Calculated properties

At the PBEsol level, CsLaSe₆Ti₂ (space group P-6m2) shows a mass density of 5.834 g cm⁻³, a mean nearest-neighbor separation of 2.716 Å, a unit-cell parameter a of 6.886 Å, a c-axis length of 5.832 Å and a ⟨d⟩ from the Ti site to its 6 NNs of 2.537 Å.
According to revPBE, O₃SrTi (space group P4mm) ((001) in-plane biaxial strain of +1.6%) has a lowest zone-centre optic mode frequency (negative when imaginary) of -186.6 cm⁻¹.
At the PBEsol level, ordered Si₀.₅Sn₀.₅ (space group P3m1) ((11-20) in-plane biaxial strain of -2%) shows a unit-cell parameter a of 4.161 Å, a c-axis length of 10.28 Å, a mass density of 4.656 g cm⁻³, a mean nearest-neighbor separation of 2.493 Å, a minimum distance from Si to its nearest neighbors of 2.329 Å and a longest Si–X distance (X = first-shell neighbor) of 2.573 Å.
At the PBE0@PBE level, H2SeO3 (space group P1) shows a calculated minimum direct band gap of 6.995 eV.
According to HSE06@PBE, a freestanding sheet of ordered MoS₀.₅Se₁.₅ has a calculated minimum direct band gap of 2.084 eV.
At the PW91 level, AlCoMnTa (space group F-43m) (+1.5% strain along the [110] axis, no transverse cell relaxation) shows a strain-induced change in total energy of 3.226 meV/atom and a longitudinal stress in uniaxial tension (+) or compression (−) of 5.362 GPa.
According to TPSS, HfSiC2 (space group R3m) (remark: doubtful: it includes the strain energy of another functional's geometry) has a formation enthalpy of -0.11 eV per atom.
According to GW (G₀W₀@LDA), AgNbO3 (space group Pm-3m) (on the lattice of NaNbO3) has a calculated Eg of 2.51 eV. As measured, unstrained AgNbO3 (phase not stated) has a band gap of 2.9 eV.
According to PBEsol, RuSi (space group P2₁3) (same cell size and shape as MnSi) has a mean nearest-neighbor separation of 2.310 Å and a ⟨d⟩ from the Ru site to its 13 NNs of 2.558 Å.
According to PBEsol, PtNi3GeSi3 (space group Pm) has an average volume per atom of 12.9 Å³ per atom.
At the MACE-MPA-0 (machine-learned potential) level, Cd₅HgSe₆ (space group P-3m1) (external pressure of 0.5 GPa) shows an average volume per atom of 23.7 Å³ per atom.
According to SevenNet-l3i5 (machine-learned potential), AgIn₂Sn (space group R3m) has a formation enthalpy of 0.05 eV per atom.
According to PBEsol, HfO₆Sr₂Zr (space group Fm-3m) has a formation enthalpy of -3.42 eV per atom.
According to r²SCAN, Ag₃Ca₂O₆V (space group Fddd) has a largest on-site spin moment of 0.000 μB.
At the LDA level, AlB₃N₄ (space group Imm2) (external pressure of 3 GPa) shows an electron band mass of 0.51 m_e.
According to LDA, B₂NP (space group P3m1) has a formation enthalpy of -0.57 eV per atom.
At the PBE+U level, F₇KNiZr (space group Cmcm) shows a largest on-site spin moment of 1.860 μB.
At the rev-vdW-DF2 level, MoSe₂TaTe₂ (space group P-6m2) shows an average volume per atom of 23.6 Å³ per atom.
According to SevenNet-0 (machine-learned potential), Cs2IBr (space group Fm-3m) (+1.6% biaxial strain in the (001) plane) has an average volume per atom of 48.1 Å³ per atom.
At the LDA (VWN) level, BiSi₃ (space group Im-3m) shows a calculated Eg of 0.00 eV.
At the GFN1-xTB (tight binding) level, a freestanding sheet of ordered WS₁.₅Se₀.₅ shows an electron band mass of 0.41 m_e.
At the PBE level, Ba₂O₆RuTi (space group P4/mmm) shows a lowest zone-centre optic mode frequency (negative when imaginary) of -141.7 cm⁻¹.
According to r²SCAN, CdRbSb (space group P4/nmm) has a lowest zone-centre optic mode frequency (negative when imaginary) of 35.48 cm⁻¹.
According to PBEsol, CaO₃Sn (space group R-3) (+0.5% uniaxial deformation along [0001]) has a lowest zone-centre optic mode frequency (negative when imaginary) of 151.1 cm⁻¹, a one-third of the trace of the high-frequency dielectric tensor of 3.881, a directionally averaged long-wavelength refractive index of 1.970 and a Δn (ne − no) of -0.090.
According to r²SCAN, GeO₄Ti (space group Cmmm) has a formation enthalpy of -2.59 eV per atom.
According to PBE0@PBE, lonsdaleite (C) (external pressure of 2 GPa) has a calculated Eg of 4.97 eV. Experiment gives C (diamond, Fd-3m) at ambient pressure a band gap of 5.5 eV (bulk).
According to PBEsol, O₆Si₂Ti (space group C2) has a ⟨d⟩ from the Ti site to its 4 NNs of 1.804 Å.
According to revPBE, Cu₂FN (space group P-4m2) has a bulk modulus B0 of 89 GPa.
According to PBEsol, CuS (space group P4₂/mmc) has an average volume per atom of 17.4 Å³ per atom. As measured, CuS (P63/mmc) has a volume of 17.01 Å³/atom (diffraction).
At the GFN1-xTB (tight binding) level, ordered MoS₀.₂₅Se₁.₇₅ (space group Cm) ((100) in-plane biaxial strain of +0.8%) (remark: doubtful: it relaxed to a cell whose proportions differ from the given one's by over 8%) shows an average volume per atom of 20.2 Å³ per atom.
According to WC, BiClCuN (space group R3m) has a calculated Eg of 0.27 eV.
At the PBE level, Al₂GaN₄Y (space group Cmmm) ((010) in-plane biaxial strain of +3%) shows an electron band mass of 0.19 m_e.